First-principles data

Crystal, Symmetry, System, Theory, Remark, Result, experimental value
rhombohedral YLiH₂F₂, R3m, -, PBE+D3(BJ), -, a-axis length 3.791 Å; c-axis lattice parameter 17.70 Å; calculated density 3.073 g cm⁻³; mean NN distance 2.204 Å, -
fluorite-type SnO2, Fm-3m, -, rev-vdW-DF2, -, energy relative to the C2/c phase -122.8 meV per atom, -
tetragonal MgPb₃Cd₂O₆, P4mm, under an applied pressure of 3 GPa, rev-vdW-DF2, -, volume 15.8 Å³ per atom, -
marcasite-type OsP2, Pnnm, -, GGA-PBE, without LO-TO splitting, highest-frequency Γ mode without LO–TO splitting 524 cm^-1, -
rhombohedral BiAlO₃, R3m, -2% equibiaxial strain in (0001), GGA-PBE, -, ε⊥ (normal to the (0001) plane) 0.510 %, -
SnOSe, P213, -, GGA-PBEsol, -, calculated density 6.908 g cm⁻³; mean NN distance 2.329 Å; a-axis length 5.901 Å; ⟨d⟩ from the Sn site to its 3 NNs 2.150 Å, -
rhombohedral Fe₂CoNi, R3m, -, WC, -, calculated energy gap 0.00 eV, -
MnFePd3Co3, P2/m, +4.5% biaxial strain in the (010) plane, GGA-PBEsol, -, volume 12.9 Å³ per atom, -
orthorhombic Sn₂HfTiO₆, Amm2, lattice fixed to that of Pb₂HfTiO₆, r²SCAN, -, directional harmonic mean hole mass ⟨1/mh*⟩⁻¹ 0.532 m_e, -
MnCoSn2, Fm-3m, -0.8% biaxial strain in the (111) plane, WC, not the ground state, magnetization M 0.74 Bohr magnetons per atom, -
cubic Sc₂MgTl, Fm3̄m, -, PET-OMat-S (machine-learned potential), -, volume 22.9 Å³ per atom, -
AuIn2Sb2, C2/c, -, GGA-PBE, -, electronic DOS in a window of about ±0.2 eV centered on the Fermi energy 0.407 states/eV per atom, -
orthorhombic Ti₂VMoSi₄, Pmm2, -, GGA-PBEsol, -, calculated energy gap 0.00 eV, -
In2HfWO7, Cm, -, LDA, doubtful: it includes the strain energy of another functional's geometry, formation enthalpy -2.31 eV atom⁻¹, -
trigonal MnSnNP, P3m1, [11̄00] axis strained uniaxially by +1%, GGA-PBEsol, -, electronic DOS in a window of about ±0.2 eV centered on the Fermi energy 0.512 states/eV per atom; average Fermi velocity 3.069 10⁵ m/s; spin polarization around the Fermi energy -26.66 %; maximum site-projected spin moment 2.022 μ_B; strain-induced change in total energy 0.462 meV per atom; uniaxial stress σ (positive in tension) 0.944 GPa, -
trigonal MgCdHgTe₃, P3m1, -, r2SCAN+rVV10, without LO-TO splitting, highest-frequency Γ mode without LO–TO splitting 258 cm^-1, -
cubic LaB₆, Pm3̄m, -, r²SCAN, without LO-TO splitting, highest-frequency Γ mode without LO–TO splitting 1257 cm^-1, "highest zone-centre phonon = 1234 cm⁻¹ (powder, Raman scattering)"
orthorhombic Y₂ScInN₄, Cmme, -, PET-OMat-S+D3(BJ) (machine-learned potential), -, volume 13.2 Å³ per atom, -
orthorhombic Hf₃VO₈, Pmmm, -, PET-OMat-S (machine-learned potential), -, lowest zone-centre optic mode frequency (negative when imaginary) -212.5 cm^-1, -
monoclinic CoCu, Cm, -, PW91, -, electronic DOS in a window of about ±0.2 eV centered on the Fermi energy 0.947 states/eV per atom; spin polarization around the Fermi energy -63.53 %; maximum site-projected spin moment 1.567 μ_B, -
monoclinic Ta₂Ru₂IrCo₃, C2/m, -, GGA-PBE, -, electronic DOS in a window of about ±0.2 eV centered on the Fermi energy 0.958 states/eV per atom, -
orthorhombic CsFeGaF₆, Imma, -, PBE+U, -, a-axis length 7.402 Å; lattice constant b 7.549 Å; c-axis lattice parameter 10.62 Å, -
rhombohedral Ni₃Cu₃Sn₂, R3̄m, -, r²SCAN, doubtful: it includes the strain energy of another functional's geometry, formation enthalpy -0.01 eV atom⁻¹, -
Sc9Ni5Ge8, Immm, -, GGA-PBE, -, a-axis length 3.942 Å; lattice constant b 9.067 Å; c-axis lattice parameter 21.10 Å, -
Cd2STe, P3m1, +4.5% biaxial strain in the (0001) plane, B3LYP, -, calculated minimum vertical band gap 1.358 eV, -
trigonal Se, P3121, -, LDA, doubtful: it relaxed to a cell whose proportions differ from the given one's by over 8%; without LO-TO splitting, highest-frequency Γ mode without LO–TO splitting 199 cm^-1, "highest zone-centre phonon = 29.5 meV, or 238 cm⁻¹ (trigonal, A1 mode, Raman)"
hexagonal Sn₂SiC, P6̄m2, -, LDA, -, formation enthalpy 1.48 eV atom⁻¹, -
GeSiS4, I-4, -, SevenNet-l3i5 (machine-learned potential), -, lowest zone-centre optic mode frequency (negative when imaginary) 89.33 cm^-1, -
trigonal Cs₂MnNiI₆, P3̄m1, [11̄00] axis strained uniaxially by -3.6%, GGA-PBE, -, magnetization M 0.30 Bohr magnetons per atom, -
orthorhombic Ta₂O₅, Cmmm, "uniaxially strained by +3% along [001], zero transverse strain", GGA-PBE, -, mean NN distance 1.959 Å; minimum first-shell coordination distance d_min of O 1.907 Å; longest O–neighbour distance in the first coordination sphere 2.223 Å, -
rock salt MgSe, Fm3̄m, -, r²SCAN, -, isotropic shear modulus μ (Hill approximation) 46.93 GPa; polycrystalline Young's modulus (Hill) 114.2 GPa; elastic stiffness constant C11 126.0 GPa; elastic stiffness constant C12 37.66 GPa; elastic stiffness constant C44 48.86 GPa, -
Ga2SeTe2, -, sheet, revPBE, -, electronic DOS in a window of about ±0.2 eV centered on the Fermi energy 0.421 states/eV per atom, -